[DFT (PBEsol)] AuInSn (space group R3m): cell volume per atom = 23.4 Å³ per atom
[DFT (PBEsol)] cubic Ba2LuO6Ru (space group Fm-3m), initially R-3 (remark: not the ground state): cell volume per atom = 14.0 Å³ per atom; vs lab value: volume = 14.15 Å³/atom (diffraction)
[rVV10] laitakarite (Bi4Se3), under uniaxial strain of -1.2% in the [0001] direction: cell volume per atom = 31.7 Å³ per atom; vs lab value: unstrained Bi4Se3 (R-3m): volume = 30.08 Å³/atom (diffraction)
[hybrid DFT (HSE06)] monoclinic FeMnNi3Pd2Pt (space group Pm) (remark: doubtful: the cell isn't fully relaxed): cell volume per atom = 13.9 Å³ per atom